Computed values

* tetragonal BrCl$_5$Cs$_2$Ni [I4mm], +2.4% equibiaxial strain in (001), other strain components zero: sX-LDA computed smallest direct gap 1.609 eV
* tetragonal perovskite strontium stannate, -1.2% strain applied along the [110] axis: MACE-MPA-0 (machine-learned potential) elastic strain energy 1.258 meV/atom, tension-positive uniaxial stress -2.470 GPa
* trigonal Cd$_3$HgSeTe$_3$ [P3m1]: DFT-PBEsol frequency of the lowest Γ-point optical mode (negative values denote imaginary frequencies) 20.08 1/cm
* triclinic CoNi$_3$Ti$_4$ [P$\bar{1}$], P$\bar{1}$-type order, 50% pairs of dissimilar atoms: DFT-r2SCAN density ρ 6.633 g/cm3, average distance from each atom to its closest neighbor 2.493 Å, unit-cell edge length a 5.714 Å, b 6.229 Å, lattice parameter c 6.230 Å
* orthorhombic AgGaNi$_4$ [Cmmm]: DFT-PBEsol (remark: without LO-TO splitting) highest Γ-point phonon frequency 260 1/cm
* cubic AsRhTh [F$\bar{4}$3m]: DFT-PBEsol computed energy band gap 0.71 eV
* trigonal CGe$_4$Si$_7$ [P3m1], +1.5% (0001) biaxial strain: GFN1-xTB (tight binding) computed energy band gap 0.15 eV
* triclinic C$_{16}$H$_{10}$ZnN$_4$O$_2$ [P$\bar{1}$], +1.2% strain applied along the [100] axis: SevenNet-l3i5+D3(BJ) (machine-learned potential) volume per atom 9.4 Å³/atom
* orthorhombic Al$_3$PtRu$_2$ [Cmmm]: r²SCAN+rVV10 enthalpy of formation -0.94 eV atom⁻¹
* hexagonal FeP$_2$W [P$\bar{6}$m2]: MACE-MPA-0 (machine-learned potential) polycrystalline shear wave velocity 3.375 km/s, Debye temperature (elastic) 478.8 K
* hexagonal C$_2$Cr$_3$Ga [P6$_3$/mmc]: DFT-HSE06 DOS near E$_F$ (about ±0.4 eV) 0.236 states/eV per atom, spin polarization near the Fermi level 22.64 %, maximum local spin moment 2.641 μB
* triclinic Cu$_2$S$_3$SiTeZn [P1]: PET-OMat-S (machine-learned potential) volume per atom 20.3 Å³/atom
* tetragonal BeCu$_2$GeS$_4$ [I$\bar{4}$]: DFT-HSE06 computed energy band gap 2.42 eV
* orthorhombic BaO$_6$PbZr$_2$ [Amm2], fixed BaPbTi$_2$O$_6$ cell: revTPSS computed energy band gap 3.08 eV
* hexagonal Se$_8$TaW$_3$ [P$\bar{6}$m2]: rev-vdW-DF2 computed energy band gap 0.00 eV
* orthorhombic Hf$_2$O$_8$TaTi [C222]: PET-OMat-S (machine-learned potential) volume per atom 13.5 Å³/atom
* trigonal Mo$_3$Se$_3$Te$_5$V [P3m1]: rev-vdW-DF2 total magnetic moment per atom 0.07 μ_B/atom
* Sr3ZrFe2O9 [P4/mmm]: DFT-PBEsol computed energy band gap 0.00 eV
* tetragonal Fe$_2$Mn$_4$PbSi [P$\bar{4}$m2]: SevenNet-l3i5 (machine-learned potential) (remark: doubtful: it relaxed to a cell whose proportions differ from the given one's by over 8%) enthalpy of formation 0.05 eV atom⁻¹
* orthorhombic Al$_2$BP$_4$Y [Imm2]: MACE-MPA-0 (machine-learned potential) volume per atom 19.9 Å³/atom
* tetragonal AuGa$_2$MnRh$_2$Ti$_2$ [P$\bar{4}$m2]: PET-OMat-S (machine-learned potential) (remark: without LO-TO splitting) highest Γ-point phonon frequency 286 1/cm
* tetragonal Pb$_2$FeTaO$_6$ (lead iron tantalate) [P4/mmm]: r²SCAN+SOC (remark: not the ground state) DOS near E$_F$ (about ±0.2 eV) 0.111 states/eV per atom, maximum local spin moment 4.077 μB, max. abs. orbital moment on a single atom 0.027 μB; vs measured: Pb2FeTaO6 (alloy, R3m): ordered moment = 3.08 μB (for Fe, 10 K, neutron powder diffraction)
* tetragonal AlMnRh$_2$ [P4/mmm]: DFT-r2SCAN enthalpy of formation -0.84 eV atom⁻¹
* trigonal Co$_8$MoTa$_2$W [P3m1]: SevenNet-l3i5 (machine-learned potential) compression modulus 253 GPa